{"compound": "Mg₃TeSe₂", "space_group": "Cc", "method": "r2SCAN+rVV10", "elastic shear modulus [GPa]": 16, "E-modulus [GPa]": 42}
{"compound": "LaDyAl₂O₆", "space_group": "Pmn2₁", "method": "r2SCAN", "elastic shear modulus [GPa]": 124, "E-modulus [GPa]": 308}
{"compound": "AuScO₂", "space_group": "R3̄m", "method": "r2SCAN", "elastic shear modulus [GPa]": 44, "E-modulus [GPa]": 121}
{"compound": "2H-silicon carbide", "method": "r2SCAN+rVV10", "elastic shear modulus [GPa]": 201, "E-modulus [GPa]": 467, "observed": "SiC (phase not stated): shear modulus 183 GPa (ceramic, pressureless sintered, density 3163 kg/m3), Young's modulus 420 GPa (297 K, CVD)"}
{"compound": "chromium orthovanadate", "space_group": "Imma", "method": "r2SCAN+U", "elastic shear modulus [GPa]": 86, "E-modulus [GPa]": 216}
{"compound": "IrPd₂Al₂Sb", "space_group": "P4/nmm", "method": "PBEsol", "elastic shear modulus [GPa]": 50, "E-modulus [GPa]": 130}
{"compound": "Be3TaN3", "space_group": "P63/mmc", "method": "r2SCAN", "elastic shear modulus [GPa]": 211, "E-modulus [GPa]": 500}
{"compound": "AlO(OH)", "space_group": "C2/m", "method": "r2SCAN", "elastic shear modulus [GPa]": 73, "E-modulus [GPa]": 183, "observed": "AlO(OH) (Pmn21): shear modulus 145.2 GPa (single crystal, Brillouin scattering)"}
{"compound": "NiAlO₂", "space_group": "R3̄m", "method": "LDA", "elastic shear modulus [GPa]": 110, "E-modulus [GPa]": 281}
{"compound": "LiZnSnSbO₆", "space_group": "Pnn2", "method": "r2SCAN+rVV10", "elastic shear modulus [GPa]": 72, "E-modulus [GPa]": 186}
{"compound": "Pd₂B", "space_group": "Pa3̄", "method": "r2SCAN", "elastic shear modulus [GPa]": 51, "E-modulus [GPa]": 143}
{"compound": "Ag2Nb3O9", "space_group": "P1", "method": "r2SCAN", "elastic shear modulus [GPa]": 60, "E-modulus [GPa]": 159}
{"compound": "Ti₂WO₆", "space_group": "P3̄1m", "method": "r2SCAN+U", "elastic shear modulus [GPa]": 117, "E-modulus [GPa]": 301}
{"compound": "AgMg3GaTe5", "space_group": "C222", "method": "r2SCAN+rVV10", "elastic shear modulus [GPa]": 14, "E-modulus [GPa]": 39}
{"compound": "tau-Ni₂₁Sn₂B₆", "method": "r2SCAN", "elastic shear modulus [GPa]": 87, "E-modulus [GPa]": 232}
{"compound": "CaY₄AgAlBi", "space_group": "Ima2", "method": "r2SCAN", "elastic shear modulus [GPa]": 29, "E-modulus [GPa]": 75}
{"compound": "Ba₅Ta₄O₁₄", "space_group": "C2/m", "method": "r2SCAN", "elastic shear modulus [GPa]": 55, "E-modulus [GPa]": 145}
{"compound": "Ba₂Al₂Si₂O₈Te", "space_group": "R3̄", "method": "r2SCAN", "elastic shear modulus [GPa]": 28, "E-modulus [GPa]": 72}
{"compound": "HgZnGa₃As₃Se₂", "space_group": "P1", "method": "r2SCAN", "elastic shear modulus [GPa]": 34, "E-modulus [GPa]": 86}
{"compound": "ZrSnO3", "space_group": "R-3", "method": "r2SCAN+rVV10", "elastic shear modulus [GPa]": 24, "E-modulus [GPa]": 60}
{"compound": "GeSiSe₄", "space_group": "P4̄2m", "method": "r2SCAN+rVV10", "elastic shear modulus [GPa]": 13, "E-modulus [GPa]": 34}
{"compound": "palladium dioxide", "space_group": "Pnma", "method": "r2SCAN", "elastic shear modulus [GPa]": 66, "E-modulus [GPa]": 171}
{"compound": "LiGeO₂F", "space_group": "C2/m", "method": "r2SCAN+rVV10", "elastic shear modulus [GPa]": 76, "E-modulus [GPa]": 189}
{"compound": "alpha-PbO2-type germanium oxide", "space_group": "Pbcn", "method": "r2SCAN", "elastic shear modulus [GPa]": 148, "E-modulus [GPa]": 375, "observed": "GeO2 (amorphous): Young's modulus 43.1 GPa; GeO2 (amorphous, vitreous): shear modulus 18.9 GPa (77 K)"}
{"compound": "Ca₉ReO₉", "space_group": "P4/nmm", "method": "r2SCAN", "elastic shear modulus [GPa]": 83, "E-modulus [GPa]": 202}
{"compound": "Hf25Pd3Ge12", "space_group": "P-31m", "method": "r2SCAN", "elastic shear modulus [GPa]": 69, "E-modulus [GPa]": 178}
{"compound": "Be₂SiC₂", "space_group": "P4₂/nmc", "method": "r2SCAN", "elastic shear modulus [GPa]": 204, "E-modulus [GPa]": 456}
{"compound": "Pt4Te7", "space_group": "P3m1", "method": "r2SCAN+rVV10", "elastic shear modulus [GPa]": 22, "E-modulus [GPa]": 57}
{"compound": "HgAu₇TcSb₇F₄₈", "space_group": "P1", "method": "r2SCAN+rVV10", "elastic shear modulus [GPa]": 7, "E-modulus [GPa]": 20}
{"compound": "CuZnBeGaS4", "space_group": "P2221", "method": "r2SCAN+rVV10", "elastic shear modulus [GPa]": 44, "E-modulus [GPa]": 114}
{"compound": "BHS", "space_group": "R3m", "method": "r2SCAN+rVV10", "elastic shear modulus [GPa]": 30, "E-modulus [GPa]": 72}
{"compound": "LiZrNbN₃", "space_group": "Cmcm", "method": "PBEsol", "elastic shear modulus [GPa]": 150, "E-modulus [GPa]": 369}